Task: estimate the MACE-MPA-0 (machine-learned potential) result for Sr2Fe2OS2Cl2 in I4/mmm.
Answer: bulk modulus B 54 GPa

Task: estimate the PBEsol result for Ga3 Ru2 Sr1 in P6/mmm.
Answer: bulk modulus B 114 GPa

Q: What does PBEsol give for WRuAl2 in Ama2?
A: The bulk modulus B is 196 GPa.

Q: What does MACE-MPA-0 (machine-learned potential) give for Al4GeO8 in C2/m?
A: The bulk modulus B is 169 GPa.

Task: estimate the PET-OMat-S (machine-learned potential) result for In4 N4 S1 Zn1 in R3m.
Answer: bulk modulus B 107 GPa

Task: estimate the PBEsol result for Pd1 Sn2 in Fm-3m.
Answer: bulk modulus B 93 GPa

Task: estimate the SevenNet-0 (machine-learned potential) result for In1 N1 Sc2 in R-3m.
Answer: bulk modulus B 135 GPa

Q: What does PET-MAD-S 1.6 (machine-learned potential) give for Cs2 K1 La3 Se3 Te3 in P1?
A: The bulk modulus B is 29 GPa.

Task: estimate the MACE-MPA-0 (machine-learned potential) result for CaLa3Cd4Si4 in C2/m.
Answer: bulk modulus B 55 GPa

Task: estimate the PET-OMAD-S+D3(BJ) (machine-learned potential) result for InGaAlAs3 in C2221.
Answer: bulk modulus B 66 GPa

Task: estimate the PBEsol result for ordered Ga₀.₃₇₅Al₀.₆₂₅As₀.₅Sb₀.₅ in R3m.
Answer: bulk modulus B 59 GPa

Task: estimate the PBEsol result for CoRu3Pd4Si4 in I-42m.
Answer: bulk modulus B 201 GPa

Task: estimate the PET-OMat-S (machine-learned potential) result for Cu1 Mg4 Rh3 in R-3m.
Answer: bulk modulus B 104 GPa

Task: estimate the PBEsol result for B2 Ga1 P3 in P3m1.
Answer: bulk modulus B 123 GPa

Q: What does PBEsol give for Al4 La1 Nb2 in I4/mmm?
A: The bulk modulus B is 108 GPa.

Task: estimate the PBEsol result for C2 Nb3 in C2/m.
Answer: bulk modulus B 238 GPa

Task: estimate the PET-OMAD-S (machine-learned potential) result for ordered Ge₀.₅Sn₀.₅ in Pmma.
Answer: bulk modulus B 49 GPa

Q: What does PET-OMat-S (machine-learned potential) give for Mo4 Ni3 in P6/mmm?
A: The bulk modulus B is 238 GPa.

Q: What does PET-MAD-S 1.6 (machine-learned potential) give for Fr2 Te2 Zn1 in Ibam?
A: The bulk modulus B is 12 GPa.

Q: What does PBEsol give for Ni2 Ru1 W1 in P4/mmm?
A: The bulk modulus B is 293 GPa.

Task: estimate the Stillinger-Weber (force field) result for ordered Cd₀.₂₅Hg₀.₂₅Zn₀.₅S in Amm2.
Answer: bulk modulus B 76 GPa

Q: What does HSE06 give for As1 Ge1 P1 Zn1 in R3m?
A: The bulk modulus B is 68 GPa.

Task: estimate the SevenNet-0 (machine-learned potential) result for ordered Sc₀.₆Ga₀.₂In₀.₂N in Imm2 (remark: doubtful: the cell is unstable against strain in DFT).
Answer: bulk modulus B 196 GPa

Task: estimate the PBEsol result for scheelite-type zirconium germanate (at p = 5 GPa).
Answer: bulk modulus B 246 GPa
Measurements on ZrGeO4 (I41/a) find a bulk modulus of 238 GPa (high-pressure angle-dispersive powder X-ray diffraction).